When fcc Au is calculated with DFT (PBE), the volume is 17.9 Å³/atom. When it is measured, the volume is 16.88 Å³/atom (293 K, diffraction).

When Zn5S2SeTe2 (I-4m2) is calculated with PET-OMAD-S (machine-learned potential), the volume is 23.2 Å³/atom.

When KLaSn2O6 (Amm2) (-2% biaxial strain in the (010) plane) is calculated with PET-OMat-S (machine-learned potential), the volume is 13.5 Å³/atom.

When NaHF2 (R-3m, No. 166) (uniaxial strain ε = -1.2% along [0001]) is calculated with PBE+D3(BJ), the volume is 12.3 Å³/atom. Measurements on unstrained NaHF2 (R-3m) find a volume of 11.98 Å³/atom (diffraction).

We ran bond-order (force field) on ZnCd3Te4 (P-43m, No. 215) and found that its volume is 32.3 Å³/atom.

When Ba2Pt5Pd5 (Cmmm, No. 65) (under biaxial strain of -2.25% in the (001) plane) is calculated with DFT (PBEsol), the volume is 18.2 Å³/atom.

We ran DFT (PBE) on PrPtNiGa2 (P2_1/c, No. 14) and found that its volume is 19.2 Å³/atom.

We ran DFT (PBE) on SnSiO4 (F-43m) and found that its volume is 22.7 Å³/atom.

We ran DFT (PBEsol) on TlCu4Se3 (P4/mmm, No. 123) and found that its volume is 18.6 Å³/atom.

We ran DFT (PBEsol) on CdZnTe2 (P3m1, No. 156) (under biaxial strain of +3% in the (0001) plane) and found that its volume is 32.0 Å³/atom.

When PdAgSn8 (C222) is calculated with PET-OMat-S (machine-learned potential), the volume is 25.8 Å³/atom.

We ran DFT-LDA on Mg2SiO4 (Fd-3m) and found that its volume is 9.2 Å³/atom. Experiment gives Mg2SiO4 (Fd-3m) a volume of 9.36 Å³/atom (diffraction).

When Cd2Zn6S7Se (P3m1, No. 156) is calculated with PET-OMAD-S (machine-learned potential), the volume is 20.9 Å³/atom.

We ran r2SCAN meta-GGA on ZrNbN2 (Pmmn, No. 59) and found that its volume is 11.3 Å³/atom.

When zinc-blende InP is calculated with r2SCAN meta-GGA, the volume is 25.7 Å³/atom. As measured, InP (F-43m) has a volume of 25.41 Å³/atom (diffraction).

We ran PET-MAD-S 1.6 (machine-learned potential) on Nb2WMo2 (C2/m, No. 12) and found that its volume is 16.7 Å³/atom.

We ran SevenNet-l3i5 (machine-learned potential) on Ti2MnFe (P4/mmm, No. 123) and found that its volume is 13.1 Å³/atom.

We ran DFT (PBEsol) on Hg4TeSeS2 (Fmm2) and found that its volume is 24.5 Å³/atom.

We ran r2SCAN meta-GGA on PtAs2 (Pa-3, No. 205) and found that its volume is 18.1 Å³/atom. In experiments on it, the volume is 17.71 Å³/atom (diffraction).

When Al3NO3 (R-3m, No. 166) (uniaxial strain ε = +2% along [0001]) is calculated with DFT (PBEsol), the volume is 9.3 Å³/atom.

When RuO4 (P-43n, No. 218) (under biaxial strain of +2.4% in the (111) plane) is calculated with rev-vdW-DF2, the volume is 15.8 Å³/atom.

When AlNb2Mo3Co7 (R3m, No. 160) is calculated with DFT (PBE) (remark: doubtful), the volume is 13.0 Å³/atom.

We ran DFT (PBE) on Ti2GaAl (Cmmm, No. 65) and found that its volume is 16.0 Å³/atom.

We ran SevenNet-l3i5 (machine-learned potential) on LaZrNO2 (Pmma, No. 51) and found that its volume is 14.8 Å³/atom.

When NbWMo2Ge8 (Pmmm, No. 47) (uniaxial strain ε = +1% along [100]) is calculated with MACE-MPA-0 (machine-learned potential), the volume is 15.9 Å³/atom.

When PbSiGe2 (P3m1, No. 156) is calculated with SevenNet-0 (machine-learned potential), the volume is 27.7 Å³/atom.

When Ga4Al3P7 (R3m, No. 160) (ordered, space group R3m, 29% unlike pairs) is calculated with GFN1-xTB (tight binding), the volume is 22.0 Å³/atom.

When rock-salt ScN (Fm-3m, No. 225) is calculated with LAK, the volume is 11.7 Å³/atom. In experiments on ScN (Fm-3m), the volume is 11.39 Å³/atom (diffraction).

We ran PET-OMat-S (machine-learned potential) on Ir4SiGe3 (Pm, No. 6) and found that its volume is 15.7 Å³/atom.

When La2MgIn9 (P-3m1, No. 164) (under biaxial strain of +1.5% in the (0001) plane) is calculated with r2SCAN meta-GGA, the volume is 26.9 Å³/atom.

When HfZrGe2O8 (I-4, No. 82) (under biaxial strain of -1% in the (001) plane) is calculated with MACE-MPA-0+D3(BJ) (machine-learned potential), the volume is 10.4 Å³/atom.

When ScGe2TaO6 (Fm-3m, No. 225) (pressure: 4.5 GPa) is calculated with r2SCAN meta-GGA, the volume is 12.6 Å³/atom.